First-principles data

triclinic C4H5F3O3 in P-1, triclinic, at 1.5 GPa | rVV10 | volume 8.8 Å³/atom [lab value: C4H5F3O3 (P-1) at ambient pressure: volume 9.98 Å³/atom (100 K, diffraction)]
C8H2I4O4 in C2/m, at 4.5 GPa | rVV10 | volume 15.2 Å³/atom